{"compound": "ordered W0.5Mo0.5Se0.75Te1.25", "space_group": "P3m1", "system": "neutral Te vacancy defect (Vac(Te)) (site 5 of 5), 36-atom supercell, referenced to the pure elements", "method": "rev-vdW-DF2", "formation energy E_f [eV]": 2.27}
{"compound": "ordered Sn0.2Si0.8C", "space_group": "I-4m2", "system": "neutral Sn interstitial (Sn(i)), 50 atoms/cell", "method": "HSE06@PBE", "calculated largest gap near EF [eV]": 0.521, "calculated E_gap (HOMO-LUMO) [eV]": 0.342}
{"compound": "rock salt HfN", "system": "(001) face, 9.0 Å slab", "method": "DFT (PBEsol)", "density of states N(E) averaged over approximately EF ± 0.2 eV [states/eV per atom]": 0.441}
{"compound": "IrNi2Cu", "space_group": "Pmmm", "system": "(110) face, 8.5 Å slab", "method": "WC", "net magnetic moment μ [μB/atom]": 0.27}
{"compound": "Cr3Ge", "space_group": "Pm-3n", "method": "DFT (PBE)", "density of states N(E) averaged over approximately EF ± 0.4 eV [states/eV per atom]": 0.777}
{"compound": "TiSnS4", "space_group": "Imma", "system": "(110) face, 7.5 Å slab", "method": "DFT (PBEsol)", "E_vac − E_CBM [eV]": 5.51}
{"compound": "InGaAlP3", "space_group": "P3m1", "system": "(11-20) surface, 5.9 Å film", "method": "DFT (PBEsol)", "calculated bandgap [eV]": 0.51}
{"compound": "FeNiB", "space_group": "Fmmm", "system": "(110) face, 3.6 Å slab", "method": "DFT (PBEsol)", "workfunction [eV]": 4.62}
{"compound": "Ge2SSe", "space_group": "Pmc21", "system": "sheet, 1 layer", "method": "rev-vdW-DF2", "ionization energy [eV]": 4.79, "measured": "Ge2SSe (alloy, Pnma): ionisation energy 5.6 eV (XPS)"}
{"compound": "Al3AsP2", "space_group": "P3m1", "method": "DFT (r2SCAN)", "cell length a [Å]": 3.916, "unit cell dimension c [Å]": 9.595}
{"compound": "CoCuSn2", "space_group": "P-3m1", "method": "DFT (r2SCAN)", "cell length a [Å]": 3.998, "unit cell dimension c [Å]": 5.087}
{"compound": "GeSi3", "space_group": "Pmn21", "system": "(100) surface, 7.8 Å film, hydrogen-capped", "method": "DFT (PBE)", "ionization energy [eV]": 4.88}
{"compound": "ordered Ge0.5Si0.5O2", "space_group": "Cc", "method": "DFT (PBEsol)", "remark": "doubtful: it includes the strain energy of another functional's geometry", "ΔHf [eV atom⁻¹]": -2.13}
{"compound": "NiAs-type NiBi", "space_group": "P63/mmc", "system": "(10-10) surface, 14.2 Å film", "method": "DFT (PBEsol)", "workfunction [eV]": 4.21}
{"compound": "Si", "space_group": "P-3m1", "system": "neutral vacancy (Vac(Si)), 36-atom supercell, referenced to the pure elements", "method": "PET-OMat-S (machine-learned potential)", "formation energy E_f [eV]": 3.65, "measured": "Si (Fd-3m): vacancy formation energy 3.95 eV (single crystal, from unified metal diffusion and crystal growth defect data)"}
{"compound": "orthorhombic CoP", "system": "(001) face, 5.5 Å slab", "method": "revPBE", "workfunction [eV]": 5.09}
{"compound": "ordered In0.5Al0.5P0.5Sb0.5", "space_group": "R3m", "system": "(11-20) face, 6.4 Å slab", "method": "DFT (r2SCAN)", "E_vac − E_CBM [eV]": 4.64}
{"compound": "HfSe2", "space_group": "P63/mmc", "system": "sheet, 3L", "method": "DFT (PBE)", "E_vac − E_CBM [eV]": 5.62}
{"compound": "Ca4Zr4S7O5", "space_group": "P1", "method": "DFT (r2SCAN)", "remark": "doubtful", "harmonic mean of the directional hole effective masses [m_0]": 2.326}
{"compound": "HfSi", "system": "(100) film, about 14 Å thick", "method": "DFT (r2SCAN)", "density of states N(E) averaged over approximately EF ± 0.2 eV [states/eV per atom]": 0.437}
{"compound": "4H-Ge", "space_group": "P63/mmc", "system": "(0001) surface, 6.7 Å film, hydrogen-capped", "method": "DFT (LDA)", "E_vac − E_CBM [eV]": 3.24}
{"compound": "B1 AgCl", "system": "(001) face, 11.2 Å slab", "method": "DFT (r2SCAN)", "ionization energy [eV]": 5.83, "measured": "AgCl (Fm-3m): ionisation energy 6 eV (photoemission threshold)"}
{"compound": "fcc Li", "system": "(001) face, 6.5 Å slab", "method": "DFT (PBEsol)", "calculated bandgap [eV]": 0.00, "measured": "bulk Li (phase not stated): band gap 0 eV (a metal, no gap)"}
{"compound": "ordered MgZnSi0.5Ge0.5O4", "space_group": "Imm2", "method": "DFT (PBEsol)", "crystal density [g/cm3]": 4.891, "average distance from each atom to its closest neighbor [Å]": 1.821, "cell length a [Å]": 5.773, "b-axis lattice constant [Å]": 5.847, "unit cell dimension c [Å]": 8.209, "average bond length from Si to its 4 closest atoms [Å]": 1.678}